Computed values

DFT (r2SCAN) gives barium fluoride in No. 225 (cell parameters taken from SrF2) a computed VBM–CBM gap of 7.93 eV. As measured, unstrained BaF2 (fluorite, Fm-3m) has a band gap of 10.59 eV (low temperature).

PBE+SOC gives LiAg2Al intermetallic in No. 123 a computed VBM–CBM gap of 0.00 eV.

revTPSS gives ordered Ta0.25Nb0.75C in No. 12 (P = 4.5 GPa) a computed VBM–CBM gap of 0.00 eV.

hybrid DFT (HSE06) predicts that ordered Cd0.25Zn0.75O in No. 156 has a computed VBM–CBM gap of 1.69 eV. Experiment gives Cd0.25Zn0.75O (alloy, P63mc) a band gap of 2.46 eV (film, near-band-edge luminescence).

PBE+D3(BJ) predicts that W4Se7Te in Cm has a computed VBM–CBM gap of 0.82 eV.

DFT (PBEsol) predicts that magnesium copper oxide (Mg2Cu3O5) in No. 119 has a computed VBM–CBM gap of 0.00 eV.

HSE06@PBE predicts that ordered Mg0.5Zn0.5Te in No. 115 has a computed VBM–CBM gap of 2.41 eV.

DFT (PBE) gives ordered CdS0.5Se0.25Te0.25 in No. 47 a computed VBM–CBM gap of 0.00 eV.

DFT (PBE) predicts that zirconium niobium nitride (ZrNbN2) in No. 156 (shear strain of +6.75% between the [11-20] and [1-100] directions) has a computed VBM–CBM gap of 0.00 eV.

DFT (PBE) gives Cu2CdSiO4 in No. 99 a computed VBM–CBM gap of 0.00 eV.

HSE06@PBE gives Ge3Hf2SnO9 in No. 156 a computed VBM–CBM gap of 4.08 eV.

vdW-DF-C09 gives ordered Hf0.6Zr0.4N in No. 166 ((0001) plane strained biaxially by -1.5%) a computed VBM–CBM gap of 0.00 eV.